Calculated properties

crystal, space group, system, method, remark, result, measured
Al2PAs, "P-4m2, No. 115", -, r²SCAN, -, density 3.061 g/cm³; mean distance to the nearest neighbour 2.402 Å, -
InLiOTe, "Pmm2, No. 25", "(001) biaxial strain, ε = -2.25%", GGA-PBEsol, -, "density of states within about 0.2 eV of the Fermi level 0.279 states/eV per atom; mean Fermi velocity 4.817 10⁵ m/s; mean in-plane stress, positive in tension -0.806 GPa", -
Ga3AlN4, Pmm2, -, HSE06@PBE, -, calculated band gap 3.6 eV, "Al0.25Ga0.75N (alloy, amorphous): optical gap 4.1 eV (film, from transmission cutoff near 300 nm, UV-visible transmission)"
diamond-cubic Ge, Fd-3m, -, GGA-PBEsol, -, volume 23 Å³ per atom, "volume 22.64 Å³/atom (298 K, diffraction)"
HfTi7Si7Ge, Pm, -, r²SCAN, -, formation energy -0.8 eV per atom, -
Mo2W2TaC5, "P3m1, No. 156", "ordered, space group P3m1, 7% unlike pairs", GGA-PBEsol, -, formation energy -0.2 eV per atom, -
InScN2, "P4/mmm, No. 123", +0.5% uniaxial strain parallel to [001], HSEsol, -, calculated band gap 1.7 eV, -
SnTiBa2O6, "Pmm2, No. 25", 3 GPa, revPBE, -, calculated band gap 1.8 eV, -
edgarbaileyite (Hg6Si2O7), -, +1% uniaxial strain parallel to [010], GGA-PBE, "doubtful: the k-points may have missed a band edge, or a crossing of bands", electron effective mass 0.51 electron masses, -
NbTaAg2O6, "R-3, No. 148", -, MS2, -, volume 12 Å³ per atom, -
B2 ruthenium aluminide, -, 12 GPa, PET-MAD-S 1.6 (machine-learned potential), without LO-TO splitting, highest zone-center phonon 357 cm⁻¹, -
NaAsS2, "R-3m, No. 166", 4.5 GPa, PBE+D3, -, bulk modulus 71 GPa, -